Simulation summary

When beta-lithium gallate (uniaxial strain ε = -0.5% along [010]) is calculated with GGA-PBEsol, the volume is 10.8 Å³/atom. In experiments on unstrained LiGaO2 (Pna21), the volume is 10.75 Å³/atom (diffraction).
When BaAl2ZrO6 (P4/mmm) is calculated with GGA-PBEsol, the volume is 10.5 Å³/atom.
When B2 ruthenium aluminide (Pm-3m, no. 221) (at p = 6 GPa) is calculated with r²SCAN, the volume is 12.9 Å³/atom. Experiment gives RuAl (Pm-3m) at ambient pressure a volume of 13.39 Å³/atom (diffraction).
We ran GGA-PBEsol on Hf5Ge3 (P63/mcm, no. 193) and found that its volume is 18.7 Å³/atom.
We ran GGA-PBEsol on Li2HgSn (F-43m) and found that its volume is 18.9 Å³/atom.
When Ti3Nb2N5 (R-3m, no. 166) (biaxially strained by -2.4% in the (10-10) plane) is calculated with GGA-PBE, the volume is 9.8 Å³/atom.
When LuSc2N3 (Immm, no. 71) is calculated with MACE-MPA-0 (machine-learned potential), the volume is 12.2 Å³/atom.
When SnHfO4 (Cmmm, no. 65) is calculated with DFT-LDA, the volume is 12.2 Å³/atom.